Calculated properties

| Formula | Symmetry | Case | Theory | Remark | Result | measured |
|---|---|---|---|---|---|---|
| NiPt | R3̄m | - | PW91 | - | DOS within ~0.2 eV of EF 1.381 states/eV per atom; Fermi velocity averaged over the Fermi surface 3.468 10⁵ m/s; electron spin polarization in an energy window around EF -61.35 %; highest spin magnetic moment among all atomic sites 0.790 μB | Ni0.5Pt0.5 (alloy, Fm-3m): ordered moment = 0.28 μB (for Ni, magnetic diffuse neutron scattering) |
| CrSi2 | Fm-3m | - | PBE | - | net spin moment 0.94 μB/atom | - |
| LaYAl₂O₆ | I4̄2m | -1.6% strain applied along the [100] axis | PBE | - | calculated VBM–CBM gap 3.57 eV | - |
| Nb₂Ru₄CuAl₃ | Amm2 | (010)-plane biaxial strain: -0.8% | PBEsol | - | mean atomic volume 14.0 Å³ per atom | - |
| Mg₃MnSi₂O₈ | P2₁/c | - | r2SCAN | - | highest spin magnetic moment among all atomic sites 4.550 μB | - |
| PdNi₃ | Cmmm | - | PBEsol | - | DOS within ~0.2 eV of EF 1.642 states/eV per atom; electron spin polarization in an energy window around EF -78.79 %; highest spin magnetic moment among all atomic sites 0.727 μB | - |
| Ti₄HgPbC₂ | P6̄m2 | - | PBEsol | - | unit-cell parameter a 3.136 angstrom; unit-cell parameter c 13.88 angstrom; theoretical density 8.757 g/cc; mean nearest-neighbour (NN) spacing 2.334 angstrom; shortest Pb–X distance (X in the first shell) 3.004 angstrom; longest center-to-vertex distance in the Pb coordination polyhedron 3.136 angstrom | - |
| TiTaNb₂N₄ | P2/m | pressurized to 2.5 GPa | PET-OMat-S (machine-learned potential) | - | mean atomic volume 10.6 Å³ per atom | - |
| GdMnSi₂ | I4₁/amd | - | PBE+U | - | unit-cell parameter a 3.973 angstrom; unit-cell parameter c 34.97 angstrom | - |
| Sn₃CdO₄ | C2/m | - | rev-vdW-DF2 | - | unit-cell parameter a 4.899 angstrom; cell length b 4.633 angstrom; unit-cell parameter c 23.32 angstrom; theoretical density 6.688 g/cc; mean nearest-neighbour (NN) spacing 2.204 angstrom; lattice angle β of the conventional cell 92.55 degrees | - |
| Al₃P₂As | P3m1 | -1% strain applied along the [0001] axis | PBE | - | mean atomic volume 21.7 Å³ per atom | - |
| GeTiO₃ | R3̄ | - | r2SCAN+rVV10 | doubtful: it includes the strain energy of another functional's geometry | formation energy -2.51 eV/atom | - |
| Sr₂RuO₂S₂ | I4/mmm | - | PBEsol | - | unit-cell parameter a 4.029 angstrom; unit-cell parameter c 14.66 angstrom; theoretical density 5.196 g/cc; mean nearest-neighbour (NN) spacing 2.339 angstrom; shortest Ru–X distance (X in the first shell) 2.015 angstrom; longest center-to-vertex distance in the Ru coordination polyhedron 2.015 angstrom | - |
| TaHfW₂N₄ | Pmm2 | Pmm2 ordered phase, 22% dissimilar pairs | LDA | - | calculated VBM–CBM gap 0.00 eV | - |
| Pb3HfZr2O9 | P3m1 | -1.5% biaxial strain in the (0001) plane | PBEsol | - | unit-cell parameter a 5.764 angstrom; unit-cell parameter c 7.378 angstrom; theoretical density 8.813 g/cc; mean nearest-neighbour (NN) spacing 2.101 angstrom; shortest Hf–X distance (X in the first shell) 2.007 angstrom; longest center-to-vertex distance in the Hf coordination polyhedron 2.128 angstrom | - |
| InVTe4 | P-6m2 | spins ferromagnetic | r2SCAN+rVV10 | doubtful: it includes the strain energy of another functional's geometry | formation energy -0.18 eV/atom | - |
| Ca3CrN3 | P63/m | at 5 GPa | LDA | doubtful | mean atomic volume 14.6 Å³ per atom | Ca3CrN3 (Cmcm) at ambient pressure: volume = 15.72 Å³/atom (diffraction) |
| NbVMn | Imma | - | MACE-MPA-0 (machine-learned potential) | - | formation energy -0.23 eV/atom | - |
| IrCo₅ | Amm2 | pressurized to 6 GPa | PBE | - | net spin moment 1.34 μB/atom | - |
| Al₄PAsSb₂ | Cm | (100)-plane biaxial strain: +2% | HSE06@PBE | - | calculated VBM–CBM gap 0.94 eV | - |
| moly disulfide (MoS₂) | - | sheet, isotropic in-plane strain of +0.5% | HSE06 | - | calculated VBM–CBM gap 2.25 eV | - |
| SnSSe | - | sheet, -1.5% in-plane uniaxial strain perpendicular to the shortest lattice vector | PBE | - | mean nearest-neighbour (NN) spacing 2.632 angstrom; vertical height h between the lowest and highest atoms 3.085 angstrom; shortest S–X distance (X in the first shell) 2.600 angstrom; longest center-to-vertex distance in the S coordination polyhedron 2.626 angstrom; transverse in-plane strain ε_trans 0.399 % | - |
| HfMoAs₄ | Cm | - | PET-OMat-S (machine-learned potential) | - | mean atomic volume 18.5 Å³ per atom | - |
| ordered Sn₀.₂₅Ge₀.₇₅Se | - | sheet, isotropic in-plane strain of +1.6% | HSE06@PBE | - | calculated VBM–CBM gap 1.68 eV | - |
| AuInSnO4 | Pmc21 | - | PBEsol | doubtful: it includes the strain energy of another functional's geometry | formation energy -1.12 eV/atom | - |
| K₂ReF₄Cl₂ | P4/mmm | - | r2SCAN | doubtful | DOS within ~0.2 eV of EF 0.354 states/eV per atom | - |
| LaEuO₃ | P3m1 | - | MACE-MPA-0 (machine-learned potential) | - | mean atomic volume 15.9 Å³ per atom | - |
| W2Mo3N5 | P-6m2 | - | r2SCAN | - | DOS within ~0.2 eV of EF 0.556 states/eV per atom | - |
| thenardite (Na2SO4) | Fddd | - | PBEsol | - | unit-cell parameter a 5.871 angstrom; cell length b 9.789 angstrom; unit-cell parameter c 12.31 angstrom; theoretical density 2.666 g/cc; mean nearest-neighbour (NN) spacing 1.730 angstrom | a = 5.86 Å (oF56, on the paper's own axes), density = 2.7 g/cm³ (thenardite, specific gravity) |
| Ge2SiC | Cm | +4.5% uniaxial strain along [001] | PBEsol | - | mean atomic volume 16.3 Å³ per atom | - |
| ScGeSbTe₄ | I4̄m2 | - | PET-OMAD-S (machine-learned potential) | - | mean atomic volume 29.4 Å³ per atom | - |
| Au₂NiSn | Fm3̄m | - | rSCAN | - | DOS within ~0.2 eV of EF 0.541 states/eV per atom; Fermi velocity averaged over the Fermi surface 6.491 10⁵ m/s | - |